Simulation summary

Within MACE-MPA-0 (machine-learned potential), Zn3HfSnO7 (I4mm) is found to have a volume of 13 Å³ per atom.

Within DFT-LDA, ordered SnS0.5Se0.5 (Pmc21) is found to have a volume of 24 Å³ per atom.

Within DFT-LDA, GaAlNSb (P3m1) is found to have a volume of 18 Å³ per atom.

CrMn2Ni (Fm-3m) was studied in MS-B86bl (remark: doubtful), where its volume equals 13 Å³ per atom.

Within DFT (r2SCAN), Tl2ZnF4 (I4/mmm) (-2% equibiaxial strain in (001)) is found to have a volume of 16 Å³ per atom.

AlB2-type HfB2 (P6/mmm) (+3% uniaxial strain along [0001]) was studied in AM05, where its volume equals 10 Å³ per atom. As measured, unstrained HfB2 (P6/mmm) has a volume of 9.90 Å³/atom (diffraction).

BaCr3O4 (Cmmm) was studied in PET-OMat-S (machine-learned potential) (remark: not the ground state), where its volume equals 17 Å³ per atom.

Ti2V3Mo (R-3m) was studied in SevenNet-0 (machine-learned potential) (remark: doubtful: it relaxed to a cell whose proportions differ from the given one's by over 8%), where its volume equals 15 Å³ per atom.